Simulation summary

DFT-r2SCAN run on Gd3Mg3HgIn2 (space group P-62m) finished: formation energy per atom = -0.49 eV per atom
r²SCAN+rVV10 shifted to the HSE06 gap run on Na3Ce2USe6 (space group C2/m) finished: refractive index n (λ → ∞) = 2.57, ion-clamped dielectric constant = 6.60, optical constant n at 589 nm = 2.31, static electronic birefringence = 0.414, optical anisotropy Δn (589 nm) = 0.056, direct absorption edge (α = 1 μm⁻¹) = 1.14 eV
DFT-r2SCAN run on LiCeSn2 (space group Cmcm) finished: average volume per atom = 24.8 A^3/atom [expt.: volume = 22.71 Å³/atom (diffraction)]
DFT-HSE06 run on CaEuAuAs (space group F-43m) finished: calculated band gap Eg = 0.23 eV
DFT-r2SCAN run on ScZrZnGa (space group F-43m) finished: unscreened Drude plasma energy = 2.51 eV, lowest bulk plasmon energy = 14.64 eV, plasmonic quality factor −ε1/ε2 at 633 nm = 0.09, percentage of solar radiation absorbed by an opaque slab = 43 %, visible light transmission (VLT) through a 10 nm film = 25 %, absorptive part ε2 of the interband dielectric function averaged from 800 to 2500 nm = 36
r²SCAN+rVV10 run on Tl2InAt3 (space group Immm) finished: hull distance = 29 meV/atom, density = 7.35 g cm⁻³, ΔEf with SOC = -0.371 eV per atom
DFT-r2SCAN run on MnIrZn2 (space group I4/mmm) finished: Mn local moment = 3.90 Bohr magnetons, Ir local moment = 0.32 Bohr magnetons
DFT-r2SCAN run on ZrPd6Si4 (space group P-6m2) finished: Drude plasma energy ħΩ_p = 2.96 eV, RMS Fermi velocity = 3.18 ×10⁵ m/s, figure of merit ρ0λ = 20.6 ×10⁻¹⁶ Ω m², ωp,min = 2.64 eV, plasma frequency along the direction where it is highest = 3.50 eV, product of bulk resistivity and mean free path (ρ0λ) along the optimal axis = 13.0 ×10⁻¹⁶ Ω m²
r²SCAN+rVV10 run on La4As3Te (space group Pmmm) finished: imaginary part of the interband dielectric function at 0.5 eV = 4.5, imaginary part of the interband dielectric function at 0.75 eV = 1.1, imaginary part of the interband dielectric function at 1 eV = 0.48, imaginary part of the interband dielectric function at 1.25 eV = 0.66, imaginary part of the interband dielectric function at 1.5 eV = 2.0, imaginary part of the interband dielectric function at 2 eV = 6.5
r²SCAN+rVV10 run on W3MoTe2Se4S2 (space group P3m1) finished: ratio of bulk modulus to shear modulus = 1.43, longitudinal sound velocity vL = 3.45 km s⁻¹, transverse wave speed cT = 2.07 km s⁻¹, average sound speed v_avg = 2.29 km s⁻¹, Debye temp. = 247 K, minimum lattice thermal conductivity = 0.55 W/m·K
r²SCAN+rVV10 run on Ca8NiCu2 (space group C2/m) finished: magnitude of CQ(Cu) = 12.1 MHz, highest ν_NQR(Cu) = 6.96 MHz
DFT-r2SCAN run on W2CoIr9 (space group P4/mmm) finished: largest spin magnetic moment in an atom-centered sphere = 2.20 Bohr magnetons
DFT-r2SCAN run on TbRu2Ge2 (space group I4/mmm) finished: N_5d(EF) of Tb in states/(eV·Tb atom) = 0.51, N_4d(EF) of Ru in states/(eV·Ru atom) = 0.57, N_4s(EF) of Ge in states/(eV·Ge atom) = 0.028, N_4p(EF) of Ge in states/(eV·Ge atom) = 0.16
DFT-r2SCAN run on MgAg3Au (space group Cmcm) finished: imaginary part of the interband dielectric function at 3 eV = 3.6, imaginary part of the interband dielectric function at 5 eV = 3.9
r²SCAN+rVV10 run on CsSmGeSe4 (space group P2_12_12_1) (remark: 4f levels left out) finished: calculated Eg (direct) = 2.10 eV [expt.: band gap = 2.2 eV (orthorhombic)]
DFT-r2SCAN run on RbSc(SeO3)2 (space group P6_3mc) finished: per-atom electron population of the occupied Rb(4p) states = 6.0, centroid of the occupied Rb 4p PDOS (E_VBM = 0) = -8.55 eV, per-atom electron population of the occupied Sc(3d) states = 1.2, centroid of the occupied Sc 3d PDOS (E_VBM = 0) = -3.09 eV, per-atom electron population of the occupied Se(4p) states = 2.1, centroid of the occupied Se 4p PDOS (E_VBM = 0) = -4.61 eV
DFT-r2SCAN run on Sr2Ag2Zn3 (space group C2/m) finished: elastic stiffness C11 = 62.4 GPa, elastic stiffness C12 = 26.6 GPa, elastic stiffness C13 = 14.6 GPa, elastic stiffness C22 = 76.8 GPa, elastic stiffness C23 = 32.5 GPa, elastic stiffness C33 = 64.0 GPa
DFT-r2SCAN run on NaMnFeS3 (space group P2_1/m) finished: formation energy per atom = -0.94 eV per atom
DFT-r2SCAN run on InGa8Al2 (space group C2/m) finished: Re(ε) at 633 nm = -31, imaginary part of the dielectric function at 633 nm = 37
r²SCAN+U run on MnCrSbF6 (space group C2/c) finished: unsigned on-site spin magnetic moment (Mn, w/ SOC) = 4.22 Bohr magnetons, unsigned on-site spin magnetic moment (Cr, w/ SOC) = 3.05 Bohr magnetons, unsigned on-site spin magnetic moment (Sb, w/ SOC) = 0.18 Bohr magnetons
DFT-r2SCAN run on TmZn2 (space group Imma) finished: imaginary part of the interband dielectric function at 3 eV = 8.1, imaginary part of the interband dielectric function at 5 eV = 9.0
GW (G₀W₀@r²SCAN) run on BiMg2ScO6 (space group R3) finished: calculated band gap Eg = 4.03 eV
DFT-r2SCAN run on SrSn2F6 (space group C2/c) finished: per-atom electron population of the occupied Sn(5s) states = 1.6, centroid of the occupied Sn 5s PDOS (E_VBM = 0) = -3.29 eV, per-atom electron population of the occupied Sn(5p) states = 0.9, centroid of the occupied Sn 5p PDOS (E_VBM = 0) = -3.20 eV, per-atom electron population of the occupied F(2p) states = 5.7, centroid of the occupied F 2p PDOS (E_VBM = 0) = -3.85 eV
r²SCAN+rVV10 run on Cs2YbCl4 (space group I4/mmm) finished: mean Bader basin volume V_Bader of Cs = 39.3 Å3, mean Bader basin volume V_Bader of Yb = 15.5 Å3, mean Bader basin volume V_Bader of Cl = 34.6 Å3
DFT-r2SCAN run on BiRhGeO6 (space group P-31c) finished: N_6s(EF) of Bi in states/(eV·Bi atom) = 0.018, N_6p(EF) of Bi in states/(eV·Bi atom) = 0.022, N_4d(EF) of Rh in states/(eV·Rh atom) = 0.66, N_4s(EF) of Ge in states/(eV·Ge atom) = 0.004, N_4p(EF) of Ge in states/(eV·Ge atom) = 0.013, N_2p(EF) of O in states/(eV·O atom) = 0.12
r²SCAN+rVV10 run on C2N3S3 (space group P2_1/c) finished: formation energy per atom = 0.42 eV per atom
DFT-HSE06 run on BaNiGe (space group P213) finished: calculated band gap Eg = 0.00 eV
DFT-r2SCAN run on AgAu6Al2 (space group Amm2) finished: N_4d(EF) of Ag in states/(eV·Ag atom) = 0.038, N_5d(EF) of Au in states/(eV·Au atom) = 0.056, N_3p(EF) of Al in states/(eV·Al atom) = 0.32
DFT-r2SCAN run on RbLi4Ag3F12 (space group Im-3) finished: Re(ε) at 633 nm = 3.9, imaginary part of the dielectric function at 633 nm = 0.34
DFT-r2SCAN run on Y12Ni6Ag (space group Im-3) finished: principal EFG component Vzz at the Ag site = 0.00 ×10²¹ V/m²
r²SCAN+rVV10 run on K2Cr2TiTe6 (space group C2/m) finished: magnitude of CQ(Cr) = 0.977 MHz, highest ν_NQR(Cr) = 0.514 MHz, principal EFG component Vzz at the Ti site = 0.25 ×10²¹ V/m², η of the EFG at Ti = 0.76, magnitude of CQ(Ti) = 1.50 MHz, highest ν_NQR(Ti) = 0.301 MHz
r²SCAN+rVV10 run on CaLaP (space group I4/mmm) finished: N(EF) = 0.71 per eV per atom